copper indium selenophosphate, ultrathin sheet, uniaxial Δa/a_0 = +2% at fixed transverse dimensions, with a the shortest lattice vector
functional: DFT (PBEsol)
theoretical smallest direct gap: 0.488 eV

Mg2N4SiSn (No. 82), -1.6% axial strain in the [001] direction
functional: DFT (PBE)
theoretical smallest direct gap: 2.366 eV

zinc(II) oxide
functional: DFT (PBEsol)
theoretical smallest direct gap: 0.768 eV
observed: band gap 3.3 eV (adamantine, 300 K)

monoclinic AlGaO3 (No. 12)
functional: HSE06@PBE
theoretical smallest direct gap: 5.375 eV
observed: AlGaO3 (alloy, R-3c): band gap 6.45 eV (film, XPS energy-loss onset)

AgGaSSe (No. 24)
functional: PBE0
theoretical smallest direct gap: 2.292 eV
observed: AgGaSSe (alloy, I-42d): band gap 2.33 eV (nanostructure, UV-vis absorption edge extrapolation)

Na2Li2SSe (R3m)
functional: DFT-LDA
theoretical smallest direct gap: 2.752 eV

Sc2O2Se (I4/mmm), at 6 GPa
functional: GW (G0W0@PBE)
theoretical smallest direct gap: 3.552 eV

GeO8Si3 (No. 71)
functional: DFT (PBE)
theoretical smallest direct gap: 3.399 eV

CuPt-ordered AsIn2P (No. 160), -1.5% equibiaxial strain in (10-10)
functional: HSE06 hybrid DFT
theoretical smallest direct gap: 0.856 eV

HfSSe3Sn (No. 156)
functional: DFT-LDA
theoretical smallest direct gap: 0.886 eV

rock salt silver(I) chloride (No. 225), [001], [110] shear strain component = +4.5%
functional: GW (G0W0@PBE)
theoretical smallest direct gap: 4.127 eV
observed: unstrained AgCl (Fm-3m): smallest direct gap 5.15 eV

lanthana (No. 191), relaxed from P-62m
functional: GW (G0W0@PBE)
theoretical smallest direct gap: 3.022 eV
observed: La2O3 (C-form, Ia-3): optical gap 5.6 eV (film, onset of strong absorption, UV absorption edge)

HfTeF2 (P4/mmm)
functional: B3LYP
theoretical smallest direct gap: 0.992 eV

AlIMgSe2 (No. 10)
functional: GW (G0W0@PBE)
theoretical smallest direct gap: 2.470 eV

Pb6S5Se (No. 12)
functional: r2SCAN meta-GGA
theoretical smallest direct gap: 0.684 eV

AsBeLi (No. 129), +1% axial strain in the [100] direction
functional: GLLB-SC
theoretical smallest direct gap: 2.131 eV